First-principles data

A neutral Ga vacancy (V$_{\mathrm{Ga}}$) (next to 2 As and 2 Bi) in AsBi$_{2}$Ga$_{3}$ (space group Cm) (simulation box of 30 atoms) was studied in GGA-PBE (remark: doubtful), where its DOS within ~0.4 eV of E$_{F}$ equals 0.295 states/eV per atom.
Within GGA-PBEsol, orthorhombic tridymite (O$_{2}$Si) (space group C222$_{1}$) is found to have a cell volume per atom of 15.4 Å³/atom. In the lab, it shows a volume of 15.08 Å³/atom (diffraction).
Within HSE, the (11$\bar{2}$0) IKMgNiO$_{6}$ surface (space group P312) (10.4 Å thick film) is found to have a computed electronic band gap of 1.91 eV.
Within GGA-PBEsol, the (010) Al$_{5}$CoNi surface (space group Cm) (7.0 Å thick film) is found to have an E$_{vac}$ − E$_{F}$ of 4.30 eV.
Within GGA-PBEsol, Co$_{3}$Ru$_{3}$TaTi (space group P4mm) is found to have a DOS within ~0.4 eV of E$_{F}$ of 1.201 states/eV per atom.
Within DFT-LDA, a sheet of BiMnSbTe$_{4}$ (space group R3m) (1L) (remark: doubtful) is found to have an IP of 4.67 eV.
Within GGA-PBE, O$_{4}$TiZr (space group Pmmm) is found to have a mass per unit volume of 4.706 g/cm3, a mean nearest-neighbour (NN) spacing of 2.022 angstrom, a lattice parameter a of 3.134 angstrom, a unit-cell parameter b of 6.742 angstrom, a c-axis lattice parameter of 6.783 angstrom and an average distance from Zr to its 6 nearest neighbors of 2.082 angstrom. In experiments on O4TiZr (orthorhombic, Pbcn), the density is 5.06 g/cm³.
A neutral Pt vacancy (V$_{\mathrm{Pt}}$) in Li$_{2}$O$_{6}$OsPt (space group R$\bar{3}$) (simulation box of 40 atoms) was studied in GGA-PBE, where its average outward breathing displacement of the defect's nearest neighbours equals 0.114 angstrom and its largest host-atom relaxation distance equals 1.343 angstrom.
Within GGA-PBE, an Al atom occupying a Zn lattice site (Al$_{\mathrm{Zn}}$) (site 3 of 4) in MgO$_{3}$Zn$_{2}$ (space group P3m1) (1 of 12 replaced) is found to have a lattice parameter a of 3.290 angstrom, a c-axis lattice parameter of 15.75 angstrom, an average nearest-neighbor distance at the 4-coordinate dopant site of 1.817 angstrom and an atomic volume change ΔΩ/Ω$_{0}$ of -0.181 %.
Within GGA-PBE, a K atom occupying a Ba lattice site (K$_{\mathrm{Ba}}$) in BaPbSSe (space group R3m) (1 of 7 replaced) (remark: doubtful) is found to have a total spin moment m$_{s}$ of the cell of 0.101 μ_B and a largest on-site spin moment of 0.005 μ_B.
Within GGA-PBEsol, Ge$_{2}$O$_{8}$TiZr (space group C222) is found to have a formation energy per atom of -2.48 eV atom⁻¹.
GaInN$_{2}$ (space group I$\bar{4}$2d) was studied in PBE0, where its computed maximum gap around the Fermi energy equals 2.175 eV and its computed HOMO-LUMO gap equals 2.175 eV. In the lab, In0.5Ga0.5N (alloy, wurtzite, P63mc) shows a band gap of 1.75 eV (film, 295 K, optical absorption).
Within GGA-PBE, Si$_{4}$TaTi$_{3}$ (space group Fmmm) is found to have a cell volume per atom of 15.0 Å³/atom.
Within GGA-PBEsol, the (001) rock-salt NTi surface (10.5 Å thick film) is found to have an E$_{vac}$ − E$_{F}$ of 2.95 eV. Measurements on NTi (Fm-3m) find a work function of 4.7 eV.
Within revPBE, the (010) surface of PtPdSe4 (space group P21/c) (5.8 Å film) (remark: doubtful: it includes the strain energy of another functional's geometry) is found to have a specific surface energy of 0.56 J m-2.
CoMnP (space group P$\bar{6}$2m) was studied in GGA-PBEsol, where its formation energy per atom equals -0.69 eV atom⁻¹.
Within GGA-PBEsol, the (111) cuprite Cu$_{2}$O surface (7.3 Å thick film) is found to have an IP of 4.87 eV. Experimentally, it has an ionisation energy of 5.62 eV (cuprite, simple cubic, (111) face, 300 K, photoemission with 6 eV laser light).
Within GGA-PBEsol, AlInGaPSb2 (space group C2221) is found to have a computed electronic band gap of 0.17 eV.
The (010) surface of TaMo5 (space group Cmmm) (20.2 Å film) was studied in PW91, where its E$_{vac}$ − E$_{F}$ equals 4.23 eV.
The (010) surface of ZrPtGe2 (space group Pmn21) (12.4 Å film) was studied in GGA-PBEsol, where its E$_{vac}$ − E$_{F}$ equals 3.80 eV.
Within PBE+D3(BJ), a sheet of In$_{4}$SSe$_{3}$ (space group Cm) (N = 2 layers) is found to have a cleavage energy of 0.30 J m-2.
Within GGA-PBEsol, AlGa$_{3}$P$_{4}$ (space group R3m) is found to have a lattice parameter a of 3.850 angstrom and a c-axis lattice parameter of 37.72 angstrom.
A Hg atom occupying an Al lattice site (Hg$_{\mathrm{Al}}$) (next to 8 Rh) in Al$_{5}$IrRh$_{4}$ (space group P4/m) (1 of 15 replaced) was studied in PET-MAD-S 1.6 (machine-learned potential), where its ΔE$_{sub}$ equals 2.91 eV.
As$_{2}$GaIn$_{4}$Sb$_{3}$ (space group Cm) was studied in SevenNet-0 (machine-learned potential), where its cell volume per atom equals 32.3 Å³/atom.